Calculated properties

| crystal | space group | case | method | atomic volume [A^3/atom] | expt. |
|---|---|---|---|---|---|
| MnNbSb2 | P-3m1 | - | DFT (PBE) | 21 | - |
| ZrMn4Al8 | I4/mmm | at 4 GPa | DFT (PBEsol) | 14 | - |
| Ag4Bi | Ccce | - | DFT (PBE) | 22 | - |
| PdNiB | Pmn21 | - | SevenNet-l3i5 (machine-learned potential) | 11 | - |
| CuAl | Pm-3m | - | DFT (PBEsol) | 13 | CuAl (C2/m): volume 14.03 Å³/atom (diffraction) |
| VCrSi2 | P21 | - | PET-OMat-S (machine-learned potential) | 13 | - |
| CdCl2 | Fm-3m | - | PBE+D3(BJ) | 23 | CdCl2 (R-3m): volume 24.94 Å³/atom (diffraction) |
| D022 TaAl3 | - | - | DFT (PBE) | 16 | volume 15.75 Å³/atom (293 K, diffraction) |
| Cs2Pb2Cl3Br3 | Cm | -1.6% biaxial strain in the (100) plane | PET-OMAD-S+D3(BJ) (machine-learned potential) | 36 | - |
| CrMnV2O8 | C2/m | biaxially strained by +0.5% in the (001) plane | DFT (LDA) | 11 | - |
| magnetite (Fe3O4) | - | - | DFT (PBEsol) | 10 | volume 10.56 Å³/atom (diffraction) |
| ScCo3B2 | P6/mmm | - | PET-OMat-S (machine-learned potential) | 10 | volume 10.23 Å³/atom (diffraction) |